Within DFT-PBE, Zr2ScKO6 (space group P4/mmm) is found to have a calculated direct gap E_g,dir of 1.987 eV.

Sn3PbS8 (space group Cmmm) was studied in DFT-PBEsol, where its ρ equals 4.733 g/cm3, its average nearest-neighbour interatomic distance equals 2.531 Å, its a equals 8.630 Å, its unit-cell edge length b equals 8.694 Å, its c-axis lattice parameter equals 7.668 Å and its average of the 3 shortest interatomic distances from the S site equals 2.583 Å.

SnGeSi4N8 (space group Pm) (-2.4% strain applied along the [100] axis) was studied in GFN1-xTB (tight binding), where its volume per atom equals 11.6 Å3/atom.

Experimentally, Bi2Te3 (R-3m) has a smallest direct gap of 0.18 eV. Within GW (G0W0@PBE), Bi2Te3 (space group R-3m) is found to have a calculated direct gap E_g,dir of 0.469 eV.

Within HSE06@PBE, NbLi3S4 (space group P-43m) ((001) in-plane biaxial strain of +2.25%) is found to have a calculated band gap E_g of 4.06 eV.

Measurements on unstrained RbAu3Se2 (P-3m1) find a volume of 28.17 Å³/atom (diffraction). RbAu3Se2 (space group P-3m1) (+1.5% uniaxial strain along [0001]) was studied in MACE-MPA-0 (machine-learned potential), where its volume per atom equals 31.9 Å3/atom.

Measurements on SiO2 (phase not stated) find a band gap of 9.0 eV (indirect). Within GW (G0W0@PBE), silicon dioxide (space group Fd-3m) is found to have a calculated band gap E_g of 8.46 eV.

SnWO5 (space group Amm2) was studied in PET-OMat-S (machine-learned potential) (remark: without LO-TO splitting), where its highest optical phonon frequency at Γ equals 863 cm-1.

Within DFT (r2SCAN), ZrCu2P2 (space group P-3m1) (-2.4% strain applied along the [0001] axis) is found to have a D(E) averaged from about 0.2 eV below to about 0.2 eV above E_F of 0.108 states/eV per atom.

Within DFT-PBEsol, Sn2AgAu (space group P-3m1) is found to have a calculated band gap E_g of 0.00 eV.

Within DFT-PBE, hcp ruthenium metal is found to have a D(E) averaged from about 0.2 eV below to about 0.2 eV above E_F of 0.845 states/eV per atom.

MnHf (space group Pm-3m) was studied in DFT-PBE, where its bulk elastic modulus equals 156 GPa.

NiPtSi2 (space group Pmn2_1) (-1% strain applied along the [010] axis) was studied in SevenNet-0 (machine-learned potential), where its volume per atom equals 13.8 Å3/atom.

BiInBa2 (space group Amm2) (applied [100]–[001] shear of +2.4%) was studied in PET-OMAD-S (machine-learned potential), where its strain-induced change in total energy equals 0.515 meV per atom and its shearing stress (τ) equals 0.172 GPa.

Within DFT-PBE, GaHf4N3 (space group P6_3/mmc) is found to have a volume per atom of 13.5 Å3/atom.

ScGaO3 (space group R3c) was studied in DFT-PBE, where its ρ equals 4.933 g/cm3, its average nearest-neighbour interatomic distance equals 1.975 Å, its a equals 5.218 Å, its c-axis lattice parameter equals 13.94 Å and its average of the 6 shortest interatomic distances from the Sc site equals 2.128 Å.

Within DFT-PBEsol, AgRu (space group Cmmm) is found to have a ρ of 11.48 g/cm3, an average nearest-neighbour interatomic distance of 2.664 Å, an a of 2.753 Å, a unit-cell edge length b of 4.562 Å, a c-axis lattice parameter of 4.813 Å and an average of the 14 shortest interatomic distances from the Ru site of 2.894 Å.

PbSi7C8 (space group P3m1) was studied in DFT (LDA), where its Hill shear modulus equals 158.2 GPa, its modulus of elasticity (Hill average) equals 377.7 GPa, its C11 equals 440.1 GPa, its C12 equals 107.7 GPa, its C13 equals 61.98 GPa and its C33 equals 509.0 GPa.

Sc2YN3 (space group P2_1/m) was studied in PET-OMAD-S (machine-learned potential), where its formation enthalpy equals -1.98 eV/atom.

Within DFT (LDA), Sn4Ni4AuAg (space group Pm) (-1.2% strain applied along the [010] axis) is found to have a volume per atom of 16.1 Å3/atom.

Within DFT (LDA), MnFePd6 (space group Fm-3m) is found to have a net magnetization of 1.08 μ_B/atom.

When unstrained In3PAs2 (alloy, F-43m) is measured, the band gap is 0.7 eV (0 K, transmission edge and photoluminescence). Within DFT-PBEsol, In3PAs2 (space group P3m1) (+2% strain applied along the [0001] axis) is found to have a calculated band gap E_g of 0.00 eV.

ordered Sn0.2Si0.8C (space group I-4m2) ((100) in-plane biaxial strain of +3%) was studied in PET-OMAD-S (machine-learned potential), where its volume per atom equals 11.9 Å3/atom.

PtCdH6 (space group R-3) was studied in DFT-PBE (remark: without LO-TO splitting), where its highest optical phonon frequency at Γ equals 2091 cm-1.